Ni3PdIn2 in P-6m2 | PBEsol | bulk elastic modulus 135 GPa
auricupride (AuCu3) | PET-OMAD-S (machine-learned potential) | bulk elastic modulus 151 GPa [experiment: bulk modulus 152 GPa]
ordered Ta0.5Nb0.5W in P4/mmm | PBEsol | bulk elastic modulus 257 GPa
TiMoN in P3m1 | r2SCAN | bulk elastic modulus 247 GPa
ordered In0.5Al0.5P in P3m1 | PBEsol | bulk elastic modulus 76 GPa
ordered InP0.75Sb0.25 in I-42m | PBEsol | bulk elastic modulus 59 GPa
zinc-blende GaP in F-43m, -0.5% biaxial strain in the (001) plane | PBEsol | bulk elastic modulus 87 GPa [experiment: unstrained GaP (F-43m): bulk modulus 88.3 GPa]
BeHgS2 in P-4m2 | LDA | bulk elastic modulus 82 GPa
Hf2TiC3 in P-3m1 | PBEsol | bulk elastic modulus 251 GPa
RhAl3 in Pm-3m | PET-OMat-S (machine-learned potential) | bulk elastic modulus 139 GPa
ordered Cs0.25Na0.75Cl in Pm-3m | PBEsol | bulk elastic modulus 20 GPa
cubic BAs in F-43m, ε_biax = +0.75% in the (001) plane | PBEsol | bulk elastic modulus 134 GPa [experiment: unstrained BAs (cubic, F-43m): bulk modulus 148 GPa]
Mo3Ag in Pm-3m | LDA | bulk elastic modulus 260 GPa
half-Heusler ZrNiGe in F-43m | PBEsol | bulk elastic modulus 152 GPa
ordered Hg0.5Zn0.5S in R3m | PET-OMAD-S (machine-learned potential) | bulk elastic modulus 65 GPa
ordered Sc0.5In0.5N in P3m1 | PET-OMAD-S (machine-learned potential) | bulk elastic modulus 139 GPa
Hf2TaNbC4 in P4/mmm | r2SCAN | bulk elastic modulus 285 GPa
HfNbCN in P3m1 | r2SCAN | bulk elastic modulus 284 GPa
TaW2Cu in F-43m | PBEsol | bulk elastic modulus 249 GPa
TaWMoAs3 in P3m1 | SevenNet-0 (machine-learned potential) | bulk elastic modulus 167 GPa
CuPt-type In0.5Ga0.5As | PET-OMAD-S (machine-learned potential) | bulk elastic modulus 57 GPa
antifluorite Mg2Sn | PET-OMAD-S (machine-learned potential) | bulk elastic modulus 45 GPa [experiment: bulk modulus 41.66 GPa (298 K, adiabatic)]
InN, ε_biax = -1.2% in the (0001) plane | PBEsol | bulk elastic modulus 145 GPa [experiment: unstrained InN (wurtzite, P63mc): bulk modulus 125 GPa (X-ray diffraction)]
zinc blende CdSe, ε_biax = -1% in the (001) plane | PBEsol | bulk elastic modulus 53 GPa [experiment: unstrained CdSe (wurtzite, P63mc): bulk modulus 53 GPa]